Simulation summary

| Crystal | Symmetry | Case | Functional | Remark | Mean atomic volume [Å³ per atom] | experiment |
|---|---|---|---|---|---|---|
| GaScYN3 | #47 | - | PET-MAD-S 1.6+D3(BJ) (machine-learned potential) | - | 11.8 | - |
| ZnHgTe2 | #160 | +3% biaxial strain in the (0001) plane | rev-vdW-DF2 | - | 34.4 | - |
| Zn6S5Se | #156 | -1% biaxial strain in the (0001) plane | Stillinger-Weber (force field) | - | 20.1 | - |
| Nb2HfCN2 | #44 | -2.4% uniaxial strain along [010] | PBEsol | - | 10.9 | - |
| Al2GaN3 | #156 | -2% biaxial strain in the (0001) plane | PET-MAD-S 1.6+D3(BJ) (machine-learned potential) | - | 10.3 | - |
| LaLuAl2O6 | P-3m1 | - | r2SCAN | - | 12.4 | - |
| TiNb2HfC4 | #12 | +2.4% biaxial strain in the (001) plane | MACE-MPA-0 (machine-learned potential) | - | 11.8 | - |
| CuBa2Se3 | #174 | at 1.5 GPa | r2SCAN | - | 37.4 | - |
| hexagonal-diamond germanium | #194 | - | PBE | - | 24.2 | Ge (Fd-3m): volume 22.63 Å³/atom (diffraction) |
| Mo3TiS8 | #187 | -1% biaxial strain in the (0001) plane | GFN1-xTB (tight binding) | doubtful: it relaxed to a cell whose proportions differ from the given one's by over 8% | 17.5 | - |
| SnGeSe2 | #31 | -1.5% biaxial strain in the (010) plane | LDA | - | 22.7 | - |
| W2Nb | #69 | +1.6% biaxial strain in the (001) plane | PBE | - | 16.9 | - |
| Al2CS | #156 | - | PBEsol | doubtful | 15.4 | - |
| Co2GeSi | P21/c | - | r2SCAN | - | 12.1 | - |
| LaLuO3 | P3m1 | -1.6% uniaxial strain along [0001] | PBE | - | 14.6 | - |
| ZnNi2La | #194 | - | MACE-MPA-0 (machine-learned potential) | - | 16.6 | - |
| LiScSTe | Pmm2 | -2% biaxial strain in the (001) plane | PET-OMat-S (machine-learned potential) | - | 22.2 | - |
| ReO3-type tungstic oxide | - | +1% biaxial strain in the (001) plane | r2SCAN | - | 14.1 | unstrained WO3 (P21/c): volume 13.22 Å³/atom (diffraction) |
| BiKTe2 | #166 | - | r2SCAN | - | 37.2 | - |
| B3AlN2As2 | #156 | - | GFN1-xTB (tight binding) | - | 11.1 | - |
| Nb2CGe MAX phase | - | - | MACE-MPA-0 (machine-learned potential) | - | 14.4 | - |
| CrSeTe | #156 | - | optB88-vdW | - | 24.2 | - |
| Sr2ZrTiO6 | P4/mmm | - | LDA | - | 12.7 | - |
| Sn3C5 | #215 | - | PBEsol | - | 12.8 | - |